CaLaZn (space group I4mm), (110) facet, 12.7 Å thick by HSE => density of electronic states g(E) within roughly 0.2 eV on either side of the Fermi level 0.777 states/eV per atom
FeO3Sr2 (space group Immm) by GGA-PBEsol => density of electronic states g(E) within roughly 0.2 eV on either side of the Fermi level 0.483 states/eV per atom, spin polarization P close to the Fermi level -79.91 %, maximum spin magnetic moment on a single atom 2.256 Bohr magnetons; vs experiment: FeO3Sr2 (phase not stated): ordered moment 3.1 μB (for Fe)
Ag2CuSnTe4 (space group I-42m) by HISS => density of electronic states g(E) within roughly 0.2 eV on either side of the Fermi level 0.394 states/eV per atom
FeNi (space group P4/nmm) by r²SCAN => density of electronic states g(E) within roughly 0.2 eV on either side of the Fermi level 0.790 states/eV per atom, average Fermi velocity 3.641 10⁵ m/s, spin polarization P close to the Fermi level -65.60 %, maximum spin magnetic moment on a single atom 2.787 Bohr magnetons; vs experiment: FeNi (alloy, Fm-3m): ordered moment 2.6 μB (for Fe, neutron diffuse scattering)